{"compound": "CoMnP2", "system": "(010) film, about 10 Å thick (on the ordered crystal's own axes), with Sb for the outermost P", "method": "PBEsol", "vacuum work function [eV]": 4.49}
{"compound": "delta-GaSe", "space_group": "P63mc, no. 186", "system": "2D sheet, 2L", "method": "PBE+D3(BJ)", "VBM depth below vacuum [eV]": 5.46, "experimental value": "GaSe (P-6m2): ionisation energy = 5.4 eV (ultraviolet photoemission in ultrahigh vacuum)"}
{"compound": "cubic BaSnO3", "space_group": "Pm-3m", "method": "rigid-ion Morse (force field)", "bulk modulus [GPa]": 154, "experimental value": "bulk modulus = 146 GPa (cubic, ceramic)"}
{"compound": "rocksalt SnSb", "method": "PW91", "electronic DOS in a window of about ±0.2 eV centered on the Fermi energy [states/eV per atom]": 0.437, "mean Fermi velocity ⟨vF⟩ [10⁵ m/s]": 13.58}